{"formula": "Ga3In3S2Se4", "sg": "P3m1, No. 156", "case": "As-on-Se substitution (As_Se) (site 1 of 4), site fraction 1/12", "xc": "r2SCAN+D3(BJ)-ATM", "calculated maximum gap around the Fermi energy [eV]": 0.673, "calculated HOMO-LUMO energy gap ΔEHL [eV]": 0.000}
{"formula": "ordered Cd0.6Zn0.4S0.4Te0.6", "sg": "Imm2, No. 44", "case": "neutral Cd monovacancy (V_Cd) (site 1 of 3), 30-atom host supercell", "xc": "HISS", "calculated maximum gap around the Fermi energy [eV]": 1.398, "calculated HOMO-LUMO energy gap ΔEHL [eV]": 1.398}
{"formula": "Fr2Te3", "sg": "Cc", "case": "Se substituting for Te (5-fold site), 1 in 18", "xc": "DFT-r2SCAN", "calculated maximum gap around the Fermi energy [eV]": 0.674, "calculated HOMO-LUMO energy gap ΔEHL [eV]": 0.674}
{"formula": "Zn4Mg2Se3Te3", "sg": "Cm, No. 8", "case": "Bi-on-Te substitution (Bi_Te) (next to 4 Zn), site fraction 1/9", "xc": "DFT-HSE06", "calculated maximum gap around the Fermi energy [eV]": 1.300, "calculated HOMO-LUMO energy gap ΔEHL [eV]": 0.000}
{"formula": "CuFeBr2I2", "sg": "P1", "case": "Te substituting for I (site 1 of 2), 1 in 8", "xc": "DFT-HSE06", "calculated maximum gap around the Fermi energy [eV]": 1.469, "calculated HOMO-LUMO energy gap ΔEHL [eV]": 1.469, "net spin magnetic moment per cell [μB]": 1, "highest spin moment of any atom [μB]": 3.928}
{"formula": "ZrIBr2", "sg": "Amm2, No. 38", "case": "Se-on-I substitution (Se_I), site fraction 1/8", "xc": "r2SCAN+D3(BJ)-ATM", "calculated maximum gap around the Fermi energy [eV]": 0.290, "calculated HOMO-LUMO energy gap ΔEHL [eV]": 0.000}
{"formula": "Zn2Cd5Se3Te4", "sg": "P1, No. 1", "xc": "HISS", "calculated maximum gap around the Fermi energy [eV]": 1.816, "calculated HOMO-LUMO energy gap ΔEHL [eV]": 1.816}
{"formula": "ScTeI", "sg": "P3m1, No. 156", "xc": "DSH", "calculated maximum gap around the Fermi energy [eV]": 2.525, "calculated HOMO-LUMO energy gap ΔEHL [eV]": 2.525}
{"formula": "TiCu2Rb2Te4", "sg": "C222, No. 21", "case": "Se-on-Te substitution (Se_Te), site fraction 1/16", "xc": "DFT-HSE06", "calculated maximum gap around the Fermi energy [eV]": 1.611, "calculated HOMO-LUMO energy gap ΔEHL [eV]": 1.611}
{"formula": "NaIrS2", "sg": "P-3m1", "xc": "DFT-HSE06", "calculated maximum gap around the Fermi energy [eV]": 2.219, "calculated HOMO-LUMO energy gap ΔEHL [eV]": 2.219}
{"formula": "VPb2O2F5", "sg": "P-1, No. 2", "case": "Al-on-Pb substitution (Al_Pb) (site 1 of 2), site fraction 1/8", "xc": "DFT-HSE06", "calculated maximum gap around the Fermi energy [eV]": 3.048, "calculated HOMO-LUMO energy gap ΔEHL [eV]": 3.048, "net spin magnetic moment per cell [μB]": 1, "highest spin moment of any atom [μB]": 0.794}
{"formula": "ordered GaP0.75Sb0.25", "sg": "Amm2, No. 38", "case": "Bi-on-Sb substitution (Bi_Sb), site fraction 1/4", "xc": "rSCAN", "calculated maximum gap around the Fermi energy [eV]": 0.218, "calculated HOMO-LUMO energy gap ΔEHL [eV]": 0.218}
{"formula": "α-PbO2", "sg": "Pbcn", "xc": "DFT-HSE06", "calculated maximum gap around the Fermi energy [eV]": 0.403, "calculated HOMO-LUMO energy gap ΔEHL [eV]": 0.403, "lab value": "PbO2 (β, P42/mnm): optical gap 1.7 eV"}
{"formula": "delafossite InCuO2", "sg": "R-3m, No. 166", "case": "Nb-on-In substitution (Nb_In), Nb doping level: 14.3%", "xc": "DFT-HSE06", "remark": "doubtful: the moment doesn't fit the electron count, so bands are partly filled on this k-mesh", "calculated maximum gap around the Fermi energy [eV]": 1.058, "calculated HOMO-LUMO energy gap ΔEHL [eV]": 0.000, "net spin magnetic moment per cell [μB]": 1.5, "highest spin moment of any atom [μB]": 0.871}
{"formula": "ScYN2", "sg": "P-3m1, No. 164", "xc": "r2SCANh", "calculated maximum gap around the Fermi energy [eV]": 0.921, "calculated HOMO-LUMO energy gap ΔEHL [eV]": 0.921}
{"formula": "Al5GaP6", "sg": "R3, No. 146", "case": "neutral P monovacancy (V_P) (site 2 of 4), 48-atom host supercell", "xc": "B1WC", "calculated maximum gap around the Fermi energy [eV]": 1.368, "calculated HOMO-LUMO energy gap ΔEHL [eV]": 0.785, "net spin magnetic moment per cell [μB]": 1, "highest spin moment of any atom [μB]": 0.128}
{"formula": "Al2O3", "sg": "Pbcn", "case": "Sb substituting for Al, 1 in 16", "xc": "DFT-HSE06", "calculated maximum gap around the Fermi energy [eV]": 4.488, "calculated HOMO-LUMO energy gap ΔEHL [eV]": 4.488, "lab value": "undoped Al2O3 (hR10, R-3c): band gap 8.7 eV (ceramic, >99% purity)"}
{"formula": "Al2RaTe4", "sg": "I422, No. 97", "case": "Cs-on-Ra substitution (Cs_Ra), site fraction 1/4", "xc": "DFT-HSE06", "calculated maximum gap around the Fermi energy [eV]": 2.439, "calculated HOMO-LUMO energy gap ΔEHL [eV]": 0.000}
{"formula": "Ba2CaAg2S4", "sg": "C2/m", "xc": "DFT-r2SCAN", "calculated maximum gap around the Fermi energy [eV]": 1.912, "calculated HOMO-LUMO energy gap ΔEHL [eV]": 1.912}
{"formula": "ordered In0.625Ga0.375P", "sg": "P1, No. 1", "xc": "DFT-HSE06", "calculated maximum gap around the Fermi energy [eV]": 1.677, "calculated HOMO-LUMO energy gap ΔEHL [eV]": 1.677}
{"formula": "TeS", "sg": "P1, No. 1", "xc": "evGW@r2SCAN", "calculated maximum gap around the Fermi energy [eV]": 1.171, "calculated HOMO-LUMO energy gap ΔEHL [eV]": 1.171}
{"formula": "ZrGeO4", "sg": "I41/amd", "xc": "DFT-HSE06", "calculated maximum gap around the Fermi energy [eV]": 6.364, "calculated HOMO-LUMO energy gap ΔEHL [eV]": 6.364}
{"formula": "chalcopyrite ZnGeSb2", "xc": "DFT-HSE06", "calculated maximum gap around the Fermi energy [eV]": 0.498, "calculated HOMO-LUMO energy gap ΔEHL [eV]": 0.498}
{"formula": "Mo2WSe2Te4", "sg": "P-6m2, No. 187", "case": "As-on-Te substitution (As_Te) (site 2 of 2), site fraction 1/16", "xc": "TM", "remark": "doubtful: the moment doesn't fit the electron count, so bands are partly filled on this k-mesh", "calculated maximum gap around the Fermi energy [eV]": 0.452, "calculated HOMO-LUMO energy gap ΔEHL [eV]": 0.000}
{"formula": "Ag3PSe4", "sg": "Pmn2_1, No. 31", "case": "Sn-on-Ag substitution (Sn_Ag) (site 1 of 2), Sn doping level: 8.33%", "xc": "MS2", "calculated maximum gap around the Fermi energy [eV]": 0.444, "calculated HOMO-LUMO energy gap ΔEHL [eV]": 0.000}
{"formula": "BiO2", "sg": "P-1, No. 2", "case": "Pd-on-Bi substitution (Pd_Bi) (6-fold site), site fraction 1/12", "xc": "CAM-B3LYP", "remark": "doubtful", "calculated maximum gap around the Fermi energy [eV]": 2.073, "lab value": "undoped BiO2 (monoclinic, C2/c): optical gap 2.0 eV (powder, UV-Vis diffuse reflectance)"}
{"formula": "Ag2Te3Mo3O16", "sg": "C2, No. 5", "xc": "AK13", "calculated maximum gap around the Fermi energy [eV]": 2.203, "calculated HOMO-LUMO energy gap ΔEHL [eV]": 2.203, "lab value": "band gap 2.85 eV"}
{"formula": "SrTaF7", "sg": "P21/m", "case": "Se substituting for F (site 3 of 5), 1 in 28", "xc": "DD-r2SCANH", "remark": "doubtful", "calculated maximum gap around the Fermi energy [eV]": 5.003}
{"formula": "ordered Sr0.25Ca0.75SnO3", "sg": "Pm, No. 6", "case": "neutral O monovacancy (V_O) (site 8 of 8), 40-atom host supercell", "xc": "DD-r2SCANH", "calculated maximum gap around the Fermi energy [eV]": 3.221, "calculated HOMO-LUMO energy gap ΔEHL [eV]": 3.221}
{"formula": "GaCsSe2", "sg": "C2, No. 5", "xc": "DD-PBE0", "calculated maximum gap around the Fermi energy [eV]": 4.275, "calculated HOMO-LUMO energy gap ΔEHL [eV]": 4.275}
{"formula": "V2CaO6", "sg": "C2/m, No. 12", "case": "Pb-on-vanadium substitution (Pb_V), site fraction 1/6", "xc": "DFT-PBEsol", "calculated maximum gap around the Fermi energy [eV]": 2.112, "calculated HOMO-LUMO energy gap ΔEHL [eV]": 0.110}
{"formula": "kesterite CZGS", "case": "B atom occupying a Cu lattice site (site 1 of 2), 1/8 substitution", "xc": "DFT-HSE06", "calculated maximum gap around the Fermi energy [eV]": 1.577, "calculated HOMO-LUMO energy gap ΔEHL [eV]": 1.577, "lab value": "undoped Cu2ZnGeS4 (I-4): band gap 2.07 eV (300 K, optical transmission)"}